Computed values

Q: What does r2SCAN meta-GGA give for C<sub>12</sub>H<sub>30</sub>I<sub>4</sub>N<sub>2</sub> [C2/m, monoclinic] (under an applied pressure of 1.5 GPa)?
A: The change in volume is -14.61 %.

Q: What does r2SCAN meta-GGA give for B20 CrGe?
A: The magnetic moment is 0.98 μB/atom.

Q: What does r2SCANh give for SrO [Pm-3m] (at 10 GPa)?
A: The volume is 13.8 Å³/atom.
As measured, SrO (Fm-3m) at ambient pressure has a volume of 17.18 Å³/atom (diffraction).

Task: estimate the r2SCAN meta-GGA result for TiVNiSi<sub>3</sub> [Amm2, orthorhombic].
Answer: density of states within about 0.2 eV of the Fermi level 0.537 states/eV per atom

Task: estimate the DFT (PBEsol) result for BeCu<sub>2</sub>GeS<sub>4</sub> [I-4, tetragonal] ((001) in-plane biaxial strain of -1.5%, no out-of-plane cell relaxation).
Answer: median energy of the optical transitions 4.675 eV, energy relative to the unstrained cell 5.319 meV/atom and mean in-plane stress, positive in tension -3.269 GPa

Task: estimate the DFT (PBEsol) result for NaCu<sub>3</sub>S<sub>2</sub> [R-3m, rhombohedral].
Answer: formation energy -0.30 eV/atom

Task: estimate the HSE06 hybrid DFT result for KSeO4 [P-1] (+2.25% uniaxial strain along [100], other dimensions held).
Answer: theoretical band gap 5.68 eV

Q: What does MACE-MPA-0 (machine-learned potential) give for a sheet of As5P (+1.5% biaxial strain in its plane) (remark: without LO-TO splitting)?
A: The highest zone-center phonon is 289 cm-1.

Q: What does PET-OMat-S (machine-learned potential) give for a sheet of BiSbTe3 (+1% uniaxial strain along a shortest lattice vector)?
A: The energy relative to the unstrained cell is 0.467 meV/atom and the uniaxial stress, positive in tension is 0.450 N/m.

Q: What does HISS give for Mn<sub>2</sub>Fe<sub>3</sub>Pd<sub>2</sub>Ni<sub>3</sub> [P4/mmm, tetragonal]?
A: The magnetic moment is 2.05 μB/atom.

Task: estimate the DFT (PBEsol) result for Zr<sub>2</sub>Sn [P6<sub>3</sub>/mmc, hexagonal].
Answer: formation energy -0.56 eV/atom

Q: What does DFT (PBEsol) give for K2LaNb5O15 [P4/mbm] (-2.4% biaxial strain in the (001) plane)?
A: The electron effective mass is 0.69 m_e.